Simulation summary

Within PBE+U, EuHgSnS4 (space group Pnn2) is found to have a largest spin moment on one atom of 6.730 μB.
Zn5Ga (space group P-6m2, no. 187) (uniaxial [1-100] strain of -4.5%, laterally clamped) was studied in PET-MAD-S 1.6 (machine-learned potential), where its energy relative to the unstrained cell equals 12.60 meV/atom and its uniaxial stress, positive in tension equals -6.472 GPa.
Within PBE+U, Gd2Cu3Ga5 (space group Ibam, no. 72) is found to have a largest spin moment on one atom of 6.930 μB.
Pr2O3 (praseodymium(III) oxide) (space group P-3m1, no. 164) ([0001] axis strained uniaxially by -1%) was studied in MS2, where its net moment equals 0.80 μB per atom.
Ba3Sn2TiO9 (space group P4/mmm, no. 123) (biaxially strained by +0.8% in the (100) plane) was studied in PET-MAD-S 1.6+D3(BJ) (machine-learned potential), where its energy relative to the unstrained cell equals 1.856 meV/atom and its mean in-plane stress, positive in tension equals 2.667 GPa.
T′-praseodymium cuprate (at 10 GPa) was studied in PET-OMat-S (machine-learned potential), where its volume equals 13.3 Å³ per atom. When Pr2CuO4 (I4/mmm) at ambient pressure is measured, the volume is 13.69 Å³/atom (diffraction).
Within LDA, Li6CdZn (space group R-3m) is found to have an energy of formation of -0.15 eV per atom.
Within GGA-PBE, Cd3In2SiO8 (space group Cm) (+2% biaxial strain in the (100) plane) is found to have a volume of 14.0 Å³ per atom.